{"formula": "MnFeCo2Pd2Ni2", "sg": "Pmmm", "case": "(1+1) SL", "xc": "DFT (PBE)", "density of states within about 0.4 eV of the Fermi level [states/eV per atom]": 0.917, "spin polarisation near the Fermi level [%]": -35.26, "largest spin moment on one atom [μB]": 3.209}
{"formula": "ZrSnS2Te2", "sg": "P3m1", "xc": "DFT-LDA", "volume [Å³/atom]": 25.4}
{"formula": "PbFCl-type BaFBr", "xc": "WC", "theoretical band gap [eV]": 4.98, "measured": "band gap 8.3 eV (excitation spectrum threshold)"}
{"formula": "ScVAlAs (scandium vanadium aluminum arsenide)", "sg": "Pm", "xc": "PET-MAD-S 1.6 (machine-learned potential)", "volume [Å³/atom]": 16.6}
{"formula": "Ti2PdPtGeSi", "sg": "P-4m2", "case": "(2+2) SL", "xc": "revTPSS", "volume [Å³/atom]": 16.9}
{"formula": "MnCrNi2As2", "sg": "Pm", "case": "2 + 2 superlattice", "xc": "DFT (PBE)", "net moment [μB/atom]": 0.78}
{"formula": "PdNiGe2 (palladium nickel germanide)", "sg": "Pmn21", "xc": "MACE-MPA-0 (machine-learned potential)", "volume [Å³/atom]": 15.2}
{"formula": "VSnSe2S2", "sg": "P3m1", "case": "2 + 2 superlattice", "xc": "DFT (PBE)", "net moment [μB/atom]": 0.18}
{"formula": "TaWN", "sg": "P3m1", "case": "3 + 3 superlattice", "xc": "DFT (PBEsol)", "volume [Å³/atom]": 12.6}
{"formula": "L10 PdPt", "case": "(1+1) SL", "xc": "EAM (force field)", "volume [Å³/atom]": 14.7}
{"formula": "NbOS", "case": "two-dimensional structure, 2L, θ = 180°, O atop Nb", "xc": "PBE+D3(BJ)", "lattice constant a [Å]": 3.132, "mean distance to the nearest neighbour [Å]": 2.214, "height between the outermost atoms [Å]": 8.183, "spacing of the two layers' centres [Å]": 5.461}
{"formula": "CrPCl", "case": "sheet", "xc": "DFT-LDA", "remark": "doubtful", "electron affinity [eV]": 5.73}